Within PET-OMAD-S (machine-learned potential), Sn3Si2 (R3m) is found to have a formation energy from the elements of 0.1 eV/atom.
ZrBaN2 (P4/nmm) was studied in HSE12s, where its calculated band-gap energy equals 2.2 eV. As measured, it has a band gap of 1.97 eV (polycrystal, optical absorption edge).
Within HSE, Ag replacing Cd in CdNiF6 (R-3) (1 in 4) (remark: doubtful) is found to have a calculated widest band gap in the vicinity of the Fermi level of 1.272 eV.
Within rev-vdW-DF2, VHfBr6 (P-31m) is found to have a highest spin magnetic moment among all atomic sites of 2.463 Bohr magnetons.
Within r2SCAN+rVV10, a (100)-oriented surface of lead iron tantalate (I4/m) (11.2 Å film) (remark: not the ground state) is found to have a net magnetization of 0.5 μB/atom.
Hf replacing Ti in Ti2SiAs3 (P-4m2) (1 in 8) was studied in GGA-PBEsol, where its average DOS within approximately ±0.4 eV of the Fermi level equals 0.328 states/eV per atom.
dicobalt nitride (P-31m) was studied in PET-OMat-S (machine-learned potential), where its formation energy from the elements equals 0.1 eV/atom.
Within GGA-PBEsol, a neutral Pt interstitial in Sc6PtSn2 (P31m) (27-atom cell, from the pure elements) is found to have a formation enthalpy of -0.4 eV.
Within r2SCAN+rVV10, Br replacing O (site 1 of 2) in silica (P6_322) (1 in 24) (remark: doubtful: it includes the strain energy of another functional's geometry) is found to have a ΔE_sub of 5.6 eV.
A (110)-oriented surface of Zn5Cu4Ag (P4/mmm) (4.0 Å film) was studied in r²SCAN (remark: doubtful), where its average DOS within approximately ±0.2 eV of the Fermi level equals 0.324 states/eV per atom.
Within r2SCAN+rVV10, a neutral Se vacancy (site 3 of 3) in W2SSe3 (Imm2) (24-atom cell) is found to have an average outward relaxation of the first-neighbor shell around the defect of -0.077 Å and a max. displacement of host atoms of 0.108 Å.
A (001)-oriented surface of Sn2Ag4Ba3 (C2/m) (9.3 Å film) was studied in HSE, where its calculated band-gap energy equals 0.0 eV.